SrCu2Ge2 (I4/mmm)
functional: PBEsol
density of states within about 0.2 eV of the Fermi level: 0.312 states/eV per atom
Drude plasma energy (mean over directions): 5.859 eV
Drude plasma energy (in the basal plane): 5.333 eV
Drude plasma energy (along c): 6.789 eV
resistivity times mean free path, ρλ (mean over directions): 12.65 10⁻¹⁶ Ω m²
resistivity times mean free path, ρλ (in the basal plane): 14.49 10⁻¹⁶ Ω m²

CaSnO3 (R3m), at 4 GPa
functional: rigid-ion Morse (force field)
remark: doubtful
volume: 13 Å³ per atom
observed: CaSnO3 (Pm-3m) at ambient pressure: volume 10.97 Å³/atom (diffraction)

Cs2Mn3N2Se (P6/mmm)
functional: LDA
remark: not the ground state
theoretical band gap: 0.0 eV

TiAl2 (Cmmm), -2% uniaxial strain along [010]
functional: PET-OMAD-S (machine-learned potential)
volume: 15 Å³ per atom
observed: unstrained TiAl2 (Cmmm): volume 16.09 Å³/atom (diffraction)

SiGe (Imm2), -2% biaxial strain parallel to (001)
functional: PBE
lattice constant a: 3.874 Å
lattice constant b: 12.79 Å
lattice constant c: 6.909 Å
density: 3.908 g/cm³
mean distance to the nearest neighbour: 2.385 Å
shortest distance from Si to its first shell of neighbours: 2.364 Å

Ba2ZnTeO6 (Fm-3m)
functional: PET-OMat-S (machine-learned potential)
shear modulus (Hill average): 48.86 GPa
Young's modulus (Hill average): 128.1 GPa
elastic constant C11: 144.5 GPa
elastic constant C12: 97.15 GPa
elastic constant C44: 79.02 GPa
Poisson's ratio (Hill average): 0.311

MnZn (Pm-3m), +1% biaxial strain parallel to (110)
functional: r2SCAN
remark: doubtful
energy relative to the unstrained cell: 1.982 meV/atom
mean in-plane stress, positive in tension: 2.134 GPa

Hf3Ge3N8 (R-3m)
functional: MACE-MPA-0 (machine-learned potential)
bulk modulus: 211 GPa

Ba2FeTaO6 (barium iron tantalate) (P4/mmm), -4.5% uniaxial strain parallel to [110]
functional: r2SCAN
remark: not the ground state
lattice constant a: 3.958 Å
lattice constant c: 8.479 Å
density: 7.606 g/cm³
mean distance to the nearest neighbour: 2.131 Å
shortest distance from Ta to its first shell of neighbours: 1.978 Å
longest distance from Ta to its first shell of neighbours: 1.979 Å

BaSrZr2O6 (Cmmm)
functional: r2SCAN
formation energy: -3.6 eV per atom

HFeSe2 (Pnnm), -1% biaxial strain parallel to (001)
functional: PBE
remark: doubtful
density of states within about 0.2 eV of the Fermi level: 0.396 states/eV per atom
spin polarisation near the Fermi level: 6.17 %

CoNiCu2 (Pmm2), +1% uniaxial strain parallel to [100]
functional: PBE
lattice constant a: 2.539 Å
lattice constant b: 3.527 Å
lattice constant c: 10.18 Å
density: 8.909 g/cm³
mean distance to the nearest neighbour: 2.486 Å
shortest distance from Cu to its first shell of neighbours: 2.506 Å